Calculated properties

thallium(I) fluoride (#225)
functional: DFT (r2SCAN)
volume per atom: 21.5 Å³ per atom
observed: TlF (Pma2): volume = 20.52 Å³/atom (diffraction)

silicon disulfide (#205)
functional: PBE+D3(BJ)
volume per atom: 15.3 Å³ per atom
observed: SiS2 (I-42d): volume = 21.34 Å³/atom (diffraction)

CoNiSi<sub>6</sub>Ti (#44)
functional: SevenNet-l3i5 (machine-learned potential)
volume per atom: 14.0 Å³ per atom

CaF2-type nickel disilicide, uniaxial strain ε = -3% along [001]
functional: RPBE
volume per atom: 13.6 Å³ per atom
observed: unstrained NiSi2 (Fm-3m): volume = 13.17 Å³/atom (diffraction)

cesium aluminate (#227)
functional: DFT (LDA)
volume per atom: 16.4 Å³ per atom
observed: volume = 16.60 Å³/atom (diffraction)

cubic perovskite barium germanate, initialized in Pm-3m symmetry
functional: MACE-MPA-0 (machine-learned potential)
volume per atom: 12.6 Å³ per atom

potassium niobium oxide (#99)
functional: MACE-MPA-0+D3(BJ) (machine-learned potential)
volume per atom: 13.3 Å³ per atom
observed: volume = 12.98 Å³/atom (diffraction)

AgCuS (Cmcm)
functional: DFT (r2SCAN)
volume per atom: 18.5 Å³ per atom
observed: volume = 18.00 Å³/atom (diffraction)

lithium nitride (#191), ε<sub>biax</sub> = +0.5% in the (0001) plane
functional: PET-OMAD-S+D3(BJ) (machine-learned potential)
volume per atom: 10.3 Å³ per atom
observed: unstrained Li3N (P6/mmm): volume = 11.36 Å³/atom (diffraction)

Ni<sub>2</sub>O<sub>9</sub>Ta<sub>2</sub>V<sub>2</sub> (#165)
functional: PBE+U
volume per atom: 11.4 Å³ per atom

Hf<sub>3</sub>Se<sub>10</sub>Zr<sub>2</sub> (#164), ε<sub>biax</sub> = +0.5% in the (0001) plane
functional: MACE-MPA-0+D3(BJ) (machine-learned potential)
volume per atom: 24.4 Å³ per atom

VMo7N8 (P3m1)
functional: SevenNet-0 (machine-learned potential)
volume per atom: 10.1 Å³ per atom

alpha-tin, pressure: 6 GPa
functional: MACE-MPA-0 (machine-learned potential)
volume per atom: 32.0 Å³ per atom
observed: Sn (Fd-3m) at ambient pressure: volume = 34.19 Å³/atom (diffraction)

gallium(III) phosphide (#194)
functional: DFT (PBE)
volume per atom: 17.5 Å³ per atom
observed: GaP (F-43m): volume = 20.24 Å³/atom (diffraction)

Ge<sub>3</sub>Sn (#187)
functional: GFN1-xTB (tight binding)
volume per atom: 26.3 Å³ per atom

CdZnS2 (Ima2), -3% biaxial strain in the (100) plane
functional: DFT (r2SCAN)
volume per atom: 21.7 Å³ per atom

NaLiS2 (P63/mmc), +1.5% biaxial strain in the (0001) plane
functional: DFT (PBE)
volume per atom: 20.4 Å³ per atom

As<sub>3</sub>Cr<sub>2</sub>Hg<sub>4</sub>I<sub>3</sub> (#6), ε<sub>biax</sub> = -1.5% in the (100) plane
functional: PET-OMat-S (machine-learned potential)
volume per atom: 32.7 Å³ per atom

SnGe2Te3 (P4/mmm), at 2 GPa
functional: DFT (PBE)
volume per atom: 28.3 Å³ per atom

GeO<sub>8</sub>SiZr<sub>2</sub> (#82), uniaxial strain ε = +2.4% along [110]
functional: DFT (PBE)
volume per atom: 10.5 Å³ per atom

B2 RhTi
functional: PET-MAD-S 1.6 (machine-learned potential)
volume per atom: 14.8 Å³ per atom
observed: RhTi (P4/mmm): volume = 14.95 Å³/atom (diffraction)

CoRhRuTa (#47), pressure: 7.5 GPa
functional: PET-OMat-S (machine-learned potential)
volume per atom: 13.5 Å³ per atom

SSeZn<sub>2</sub> (#156)
functional: PBE+D3
volume per atom: 21.1 Å³ per atom

moncheite (platinum ditelluride)
functional: DFT (LDA)
volume per atom: 24.2 Å³ per atom
observed: volume = 24.43 Å³/atom (diffraction)